crystal	space group	case	method	result	experiment
AgEuSeF	P4/nmm, No. 129	-	PET-OMat-S (machine-learned potential)	atomic volume 20.1 Å3/atom	volume = 19.89 Å³/atom (293 K, diffraction)
BiCa	P6$_3$/mmc, No. 194	biaxially strained by +1.6% in the (0001) plane	r²SCAN	strain perpendicular to the (0001) plane -0.404 %	-
Cd$_2$ZnSTe$_2$	P3m1, No. 156	-	r²SCAN	atomic volume 29.8 Å3/atom	-
SnCdPbS$_3$	P3m1, No. 156	-	MACE-MPA-0 (machine-learned potential)	lowest zone-center optical phonon frequency (negative if imaginary) 44.81 cm⁻¹	-
Zr$_2$Mg$_2$SrO$_7$	Imm2, No. 44	with the lattice vectors of SrMg$_2$Ti$_2$O$_7$	PBEsol	lowest zone-center optical phonon frequency (negative if imaginary) 79.79 cm⁻¹; relative permittivity ε$_r$ (electronic contribution, averaged over directions) 4.311; orientationally averaged refractive index in the long-wavelength limit 2.076	-
Zn$_3$PCl$_3$	Pm, No. 6	-	BEEF-vdW	calculated band gap E$_g$ 1.74 eV	-
LaRh2Si2N	I4/mmm	-	vdW-DF3-opt1	ΔH$_f$ -1.21 eV per atom	-
ZrScN	P-6m2, No. 187	-	MS-PBEl	atomic volume 16.1 Å3/atom	-
In$_2$Ni$_4$Ti$_4$SbP	I-4, No. 82	-	PET-OMat-S+D3(BJ) (machine-learned potential)	elastic constant C$_{44}$ 68.76 GPa; Poisson's ratio ν$_H$ in the Hill approximation 0.273; longitudinal acoustic velocity (polycrystalline average) 5.771 km/s; polycrystalline transverse sound velocity 3.227 km/s; Debye temperature (elastic) 424.8 K	-
ZnN$_2$F$_2$	C2/m, No. 12	-	r²SCAN	calculated band gap E$_g$ 5.48 eV	-
TiRu$_2$Ta	Fm-3m, No. 225	-	r²SCAN	elastic constant C$_{44}$ 93.64 GPa; Poisson's ratio ν$_H$ in the Hill approximation 0.346; longitudinal acoustic velocity (polycrystalline average) 5.558 km/s; polycrystalline transverse sound velocity 2.698 km/s; Debye temperature (elastic) 364.9 K	-
NbHfCo$_4$Si$_4$	Cmmm, No. 65	+1.6% [100] uniaxial strain	HSE06	atomic volume 12.8 Å3/atom	-
Hg$_3$Cd$_2$ZnTe$_6$	P3m1, No. 156	-	PBEsol	lowest zone-center optical phonon frequency (negative if imaginary) 16.14 cm⁻¹; κ$_l$,avg (300 K) 1.551 W m⁻¹ K⁻¹; average κ$_L$ at 300 K (isotopically pure) 1.559 W m⁻¹ K⁻¹	-
Mo$_2$Zr$_3$	R-3m, No. 166	with the lattice vectors of Ti$_3$Mo$_2$	r2SCAN+SOC	calculated band gap E$_g$ 0.00 eV	-
GaPtCaBa	R3m, No. 160	-	HSE06	density of states N(E) averaged over approximately E$_F$ ± 0.2 eV 0.760 states/eV per atom	-
AuK$_3$SeS	R3c, No. 161	-	r²SCAN	ρ 3.541 g/cm^3; average nearest-neighbour interatomic distance 2.797 Å; cell length a 8.772 Å; unit-cell edge length c 17.96 Å; average nearest-neighbor distance for selenium atoms 2.431 Å; average nearest-neighbor distance for sulfur atoms 2.318 Å	-
Au$_2$WTi$_5$	P-4m2, No. 115	-	r²SCAN	intrinsic resistivity at 300 K 62.0 μΩ cm	-
GaTaOCl4	C2	-	DD-PBE0	calculated band gap E$_g$ 3.25 eV	-
zinc-blende ZnS	-	-	PBEsol	atomic volume 19.2 Å3/atom	volume = 19.84 Å³/atom (diffraction)
MgSiO$_3$	R32, No. 155	pressure: 6 GPa	DD-RSH-CAM	calculated band gap E$_g$ 9.66 eV	MgSiO3 (enstatite, Pbca) at ambient pressure: band gap = 8.8 eV (300 K, normal-incidence specular reflectance)
Ga2Hf2O7	C2/m	-	SevenNet-l3i5 (machine-learned potential)	lowest zone-center optical phonon frequency (negative if imaginary) -74.05 cm⁻¹	-
ZnCuPdLa	R3m, No. 160	-	r²SCAN	cell length a 4.359 Å; unit-cell edge length c 14.62 Å; ρ 7.752 g/cm^3; average nearest-neighbour interatomic distance 2.667 Å	-
GaYSc$_2$N$_4$	R3m, No. 160	-	r²SCAN	directional harmonic mean hole mass ⟨1/m$_h$*⟩⁻¹ 0.671 m_e	-
AlBN$_2$	R3m, No. 160	pressure: 4.5 GPa	r²SCAN	atomic volume 8.1 Å3/atom	-